TaVC$_{2}$ [I4$_{1}$/amd]
functional: AM05
computed band gap: 0.0 eV

LiBiO3 [R-3c], at 2 GPa
functional: DFT-PBEsol
computed band gap: 0.8 eV
experiment: LiBiO3 (Pccn) at ambient pressure: optical gap = 1.7 eV (diffuse reflectance)

InBN$_{2}$ [R32], at a pressure of 12 GPa
functional: r2SCAN+rVV10
computed band gap: 0.0 eV

GeHf$_{2}$O$_{6}$ [C2]
functional: mBJ
computed band gap: 6.2 eV

Nb$_{2}$O$_{5}$ [Pmm2]
functional: DFT-PBE
computed band gap: 1.4 eV
experiment: Nb2O5 (phase not stated): band gap = 3.4 eV (approximate)

WSeTe [P$\bar{3}$m1]
functional: r2SCAN+rVV10
computed band gap: 0.7 eV

TiPt$_{2}$Co$_{2}$Ge [P$\bar{6}$m2]
functional: DFT-PBEsol
computed band gap: 0.0 eV

wurtzite ZnS [P6$_{3}$mc]
functional: revPBE+D3(BJ)
computed band gap: 2.4 eV
experiment: band gap = 3.91 eV (2H, 2 K, gap at Gamma)

ZnBeO$_{2}$ [P3m1]
functional: DFT-r2SCAN
computed band gap: 2.7 eV

ordered Cd$_{0.25}$Zn$_{0.5}$Hg$_{0.25}$Se$_{0.5}$Te$_{0.5}$ [Cmm2], [010], [100] shear strain component = +2.25%
functional: HSE06@PBE
computed band gap: 0.9 eV

AlYO$_{3}$ [R$\bar{3}$c]
functional: DFT (LDA)
computed band gap: 5.0 eV

stannite ZnCu$_{2}$GeS$_{4}$
functional: DFT-r2SCAN
computed band gap: 0.8 eV
experiment: band gap = 2.25 eV (stannite, 300 K, direct)

AlBP$_{2}$, two-dimensional structure
functional: revPBE+D3(BJ)
computed band gap: 1.7 eV

PtAl$_{2}$ [P4/mmm]
functional: DFT-PBEsol
computed band gap: 0.0 eV
experiment: PtAl2 (Fm-3m): band gap = 0 eV (a metal, no gap)

MoW$_{2}$Nb$_{2}$ [Cm], (001) plane strained biaxially by -1.5%
functional: DFT-r2SCAN
computed band gap: 0.0 eV

GeSi$_{2}$N$_{4}$ [Cc], (001) plane strained biaxially by +2%
functional: DFT-PBEsol
computed band gap: 2.9 eV

SiO$_{2}$ [I4/mmm], at a pressure of 9 GPa
functional: HSE06@PBE
computed band gap: 7.2 eV
experiment: SiO2 (amorphous, fused silica) at ambient pressure: band gap = 9.0 eV (298 K)

ordered Sc$_{0.5}$Ga$_{0.5}$N [P3m1]
functional: PBE0
computed band gap: 3.9 eV

MgZnO2 [R-3m], +2% uniaxial strain along [0001]
functional: DFT-r2SCAN
computed band gap: 2.9 eV
experiment: MgZnO2 (alloy, P63mc): band gap = 4.5 eV (film)

AgCuO [Cmcm], +3% biaxial strain in the (100) plane
functional: GW (G₀W₀@PBE)
computed band gap: 1.5 eV

HgBr [I4/mmm], uniaxial [100] strain of -0.8%
functional: DFT-r2SCAN
computed band gap: 2.2 eV

K$_{2}$SiF$_{6}$ [Fm$\bar{3}$m], (111) plane strained biaxially by +1%
functional: GW (G₀W₀@PBE)
computed band gap: 12.3 eV
experiment: unstrained K2SiF6 (Fm-3m): optical gap = 9.6 eV (powder, 7.3 K, exciton peak in synchrotron VUV luminescence excitation spectrum)

matlockite-type BaFI [P4/nmm]
functional: PBE+D3
computed band gap: 3.9 eV

CuBr, two-dimensional structure
functional: vdW-DF
computed band gap: 1.8 eV